First-principles data

Formula & Space group & System & expt. & Theory & Remark & Result \\
\hline
RhAsTe (001) surface & P2$_1$3, No. 198 & 9.2 Å film & - & PBEsol & - & mean distance to the nearest neighbour 2.458 Å; distance between the film's outermost nuclei 7.705 Å; shortest distance between two atoms 2.378 Å \\
ZnMoO$_4$ & P2$_1$/c, No. 14 & - & ZnMoO4 (P2/c): optical gap 3.17 eV (at an unstated temperature, by optical absorption, on a powder of microcrystals) & HSE06 & - & computed smallest direct gap 5.968 eV \\
Sc2As & P4/nmm & - & - & PBEsol & - & reflectance at 589 nm 39.83 %; refractive index at 589 nm 3.062; extinction coefficient at 589 nm 1.964; refractive index at 193 nm 1.640; extinction coefficient at 193 nm 2.240 \\
VPdS$_2$ & P$\bar{6}$m2, No. 187 & neutral vanadium-site vacancy (v$_\text{V}$), 36-atom cell & - & HISS & - & density of states within about 0.4 eV of the Fermi level 0.264 states/eV per atom \\
LaPd2Ga & P63/mmc & (11-20) surface, 11.0 Å film & - & r2SCAN & - & mean distance to the nearest neighbour 2.689 Å; distance between the film's outermost nuclei 8.882 Å; shortest distance between two atoms 2.543 Å \\
Ti$_3$WSi$_8$ & C222, No. 21 & neutral Si-site vacancy (V$_\text{Si}$) (next to 9 Si, 4 Ti and 1 W), 24-atom cell & - & r2SCAN & - & density of states within about 0.4 eV of the Fermi level 0.362 states/eV per atom \\
Ba$_4$Ca$_5$ & I4/mmm, No. 139 & La atom occupying a Ba lattice site (La$_\text{Ba}$), 1 in 12 & - & r2SCAN & - & substitution energy 0.49 eV \\
Zr3Te & P4/mmm & (110) surface, 10.5 Å film & - & PBEsol & - & density of states within about 0.2 eV of the Fermi level 1.130 states/eV per atom \\
TiNbO$_4$ (110) surface & I4$_1$md, No. 109 & 4.7 Å film & - & LDA & doubtful: it includes the strain energy of another functional's geometry & surface energy 1.35 J/m2 \\
Nb$_2$TiVO$_8$ & Cmmm, No. 65 & - & - & HSE06 & - & computed band gap 0.00 eV \\
PdAg$_3$ & Pmmn, No. 59 & neutral antisite Ag on the Pd sublattice (Ag$_\text{Pd}$), 32-atom cell, Pd-rich & - & PBEsol & - & defect formation energy 0.21 eV \\
Sr$_3$SeTe$_2$ (001) surface & Immm, No. 71 & 20.6 Å film & - & HSE06 & - & surface energy 0.57 J/m2 \\
SnAt2 & P63mc & sheet, 1 layer & - & r²SCAN+rVV10 & - & mean electron mass 0.20 m_e \\
La$_2$AgAl$_7$ & P$\bar{4}$m2, No. 115 & Ge atom occupying an Al lattice site (Ge$_\text{Al}$) (site 2 of 5), 1 in 28 & - & HSE06 & - & density of states within about 0.4 eV of the Fermi level 0.300 states/eV per atom \\
CuSnBiTe3 & P21/m & (100) surface, 9.0 Å film & - & HSE06 & - & work function 4.35 eV \\
NaAsS2 & C2/c & (001) surface, 8.2 Å film & - & PBEsol & - & ionization energy 4.89 eV \\